Calculated properties

PbHgSSe [No. 186], 1 GPa; SCAN+rVV10; cell volume per atom: 28 A^3/atom
La₂FeAlO₆ [No. 87], (001) plane strained biaxially by +3%; r²SCAN+rVV10 (remark: not the ground state); cell volume per atom: 12 A^3/atom
Ge₂SiC [No. 115]; r²SCAN; cell volume per atom: 16 A^3/atom
InAl₆Sb₃As₄ [No. 12], 2 GPa; GGA-PBEsol; cell volume per atom: 20 A^3/atom
LiHfRhSn [No. 216]; SCAN; cell volume per atom: 16 A^3/atom
weberite-type La₃TaO₇, [010] axis strained uniaxially by -3%; r²SCAN; cell volume per atom: 15 A^3/atom
Y2S3 [P-3m1]; rVV10; cell volume per atom: 25 A^3/atom; vs experimental value: Y2S3 (P21/m): volume 23.57 Å³/atom (293 K, diffraction)
orthorhombic OsB₂; HSE; cell volume per atom: 9 A^3/atom; vs experimental value: volume 9.18 Å³/atom (diffraction)
V6CuAu [Pm-3]; r²SCAN; cell volume per atom: 14 A^3/atom
Cu2Al [Fm-3m]; MS2; cell volume per atom: 15 A^3/atom
Mg₂PbSe₃ [No. 12]; GGA-PBEsol; cell volume per atom: 23 A^3/atom
Ni₄BP [No. 123]; LDA; cell volume per atom: 10 A^3/atom
MoGeSi [No. 43]; r²SCAN+rVV10; cell volume per atom: 14 A^3/atom
InAl2P3 [P3m1]; PET-MAD-S 1.6 (machine-learned potential); cell volume per atom: 22 A^3/atom
MgPtCuIn [No. 216]; PBEsol+SOC; cell volume per atom: 16 A^3/atom
PtAlGe [No. 216]; r²SCAN+SOC; cell volume per atom: 17 A^3/atom
AuInTeSe [P1]; LDA; cell volume per atom: 26 A^3/atom
CsRb2InBr3Cl [Pm]; GGA-PBEsol; cell volume per atom: 39 A^3/atom
CoPt₂Ni [No. 10], (001) plane strained biaxially by +2.4%; SevenNet-l3i5 (machine-learned potential); cell volume per atom: 14 A^3/atom
TaMoCoPt [No. 2]; GGA-PBEsol; cell volume per atom: 14 A^3/atom
ilmenite-type MgGeO₃ [No. 148], [0001] axis strained uniaxially by -1%; WC; cell volume per atom: 10 A^3/atom; vs experimental value: unstrained MgGeO3 (R-3): volume 9.67 Å³/atom (diffraction)
Cs₂MoO₂S₂ [No. 15], (001) plane strained biaxially by -1.2%; GGA-PBEsol; cell volume per atom: 28 A^3/atom
SrPd [No. 63]; r²SCAN; cell volume per atom: 27 A^3/atom
MnRh2Al3 [P4/mmm]; GGA-PBEsol; cell volume per atom: 13 A^3/atom
Cs₂BiF₆ [No. 164]; AM05; cell volume per atom: 21 A^3/atom
CaMg₂SeS₂ [No. 71]; r²SCAN; cell volume per atom: 21 A^3/atom
Nb₂Ni₃RhAl₆ [No. 107]; r²SCAN+rVV10; cell volume per atom: 14 A^3/atom
Pd₇Sn [No. 225]; LDA; cell volume per atom: 15 A^3/atom
Mg₆SiSn [No. 38]; HSE; cell volume per atom: 21 A^3/atom
Nb₃V₃Al₂ [No. 107]; HSE03; cell volume per atom: 16 A^3/atom
wurtzite BeS [P63mc], at 4.5 GPa; AM05; cell volume per atom: 14 A^3/atom
wurtzite ZnSe [P63mc]; PET-OMAD-S (machine-learned potential); cell volume per atom: 22 A^3/atom; vs experimental value: volume 22.39 Å³/atom (diffraction)